Calculated properties

compound, space group, system, lab value, theory, remark, result
BaPb2Te3, P-3m1, +1% biaxial strain in the (0001) plane, -, rMS-RPBEl, -, volume 38.5 Å3/atom
rhombohedral KIrS₂ (potassium iridium sulfide), R3̄m, -, -, SCAN, -, E_form -0.91 eV atom⁻¹
Zr4Ti4CdAg3, I4mm, -, -, r2SCAN, -, volume 19.4 Å3/atom
monoclinic K₂CeAg₂S₄ (potassium cerium silver sulfide), C2/m, -3% [001] uniaxial strain, -, r2SCAN, -, first-shell Ce bond distance (max.) 2.780 angstrom; ⟨ε_⊥⟩ 0.742 %
Rb2AgBiBr6, Fm-3m, +1% uniaxial strain along [111], -, PBEsol, -, E_strain 0.164 meV/atom; uniaxial normal stress (compression negative) 0.166 GPa
orthorhombic gallium niobate, Pnc2, -, -, r2SCAN, -, "speed of sound (shear waves, polycrystal) 3.605 km s⁻¹; Debye temperature from elastic wave velocities 546.8 K"
trigonal chromium(III) selenide, P3̄1c, +3% (0001) biaxial strain, unstrained Cr2Se3 (R-3): volume 19.49 Å³/atom (diffraction), PBEsol, -, volume 20.0 Å3/atom
Hg2Zn5S5Se2, R3m, -, -, Stillinger-Weber (force field), -, volume 22.1 Å3/atom
3R-niobium disulfide, R3m, -, "bulk modulus 57 GPa (3-layer polytype, powder X-ray diffraction in a diamond anvil cell to 14 GPa)", rVV10, -, B_0 51 GPa
B5PAs2Sb2, I-4m2, -, -, PET-OMAD-S (machine-learned potential), -, E_form 0.12 eV atom⁻¹
triclinic PdO₂F₅, P1, +1.2% [001] uniaxial strain, -, PBEsol+DMFT, -, highest long-lived on-site d-electron moment in the paramagnetic (PM) phase 0.048 μB; instantaneous d-shell moment (maximum over sites) 1.020 μB; quasiparticle mass enhancement 1/Z 1.003
tetragonal Ti-Cr compound Ti₅Cr₃, P4/mmm, -, -, r2SCAN, -, volume 14.8 Å3/atom
γ''-Ni₃Nb, -, +2% [001] uniaxial strain, -, AM05, -, N(E) within ~0.2 eV of E_F 0.430 states/eV per atom; mean Fermi velocity ⟨v_F⟩ 3.913 10⁵ m/s
orthorhombic Ti-Pt-Au compound TiPt₃Au₂, Cmmm, -, -, r2SCAN+rVV10, -, N(E) within ~0.2 eV of E_F 0.450 states/eV per atom
monoclinic Sn₂P₃O₁₀, Cm, -, -, MACE-MPA-0 (machine-learned potential), doubtful: it relaxed to a cell whose proportions differ from the given one's by over 8%, lowest zone-centre optic mode frequency (negative when imaginary) 25.30 cm⁻¹
trigonal Hg₅MgSeTe₅, P3m1, -2.25% [11̄00] uniaxial strain, -, r2SCAN, -, E_strain 1.893 meV/atom; uniaxial normal stress (compression negative) -0.822 GPa